Computed values

Fe9PtPdNi in Amm2, neutral N interstitial, 24-atom cell by DFT-PBEsol => density of states within about 0.4 eV of the Fermi level 1.202 states/eV per atom, spin polarisation near the Fermi level -19.12 %, net spin moment of the cell 45.27 μB, largest spin moment on one atom 2.608 μB
CaAu4Al8Si in P4mm by r2SCAN+rVV10 => density of states within about 0.4 eV of the Fermi level 0.256 states/eV per atom
NbSn2S6, sheet by DFT (LDA) => density of states within about 0.4 eV of the Fermi level 0.289 states/eV per atom
Ca2Zn2CuAl in Cmcm by DFT-PBEsol => density of states within about 0.4 eV of the Fermi level 0.470 states/eV per atom, shear modulus (Hill average) 36.86 GPa, Young's modulus (Hill average) 91.98 GPa, highest zone-centre vibration of the computed cell 267.9 cm⁻¹, Poisson's ratio (Hill average) 0.248, longitudinal speed of sound in a polycrystal 4.973 km/s
Nb3N2 in R-3c by DFT-HSE06 => density of states within about 0.4 eV of the Fermi level 0.357 states/eV per atom
SrCr2As2 in I4/mmm by DFT-HSE06 (remark: not the ground state) => density of states within about 0.4 eV of the Fermi level 0.346 states/eV per atom, spin polarisation near the Fermi level -20.30 %, largest spin moment on one atom 2.976 μB; vs experiment: ordered moment = 1.9 μB (for Cr, give or take 0.1, at 12 K, by neutron diffraction, on a polycrystal)
Ti6Rh7Al16 in Fm-3m, Ge substituting for Al (9-fold site), 1 in 16 by MS1 => density of states within about 0.4 eV of the Fermi level 0.480 states/eV per atom
MnCoNi2 in P4/mmm by DFT (LDA) => density of states within about 0.4 eV of the Fermi level 1.454 states/eV per atom, spin polarisation near the Fermi level 18.44 %, largest spin moment on one atom 2.395 μB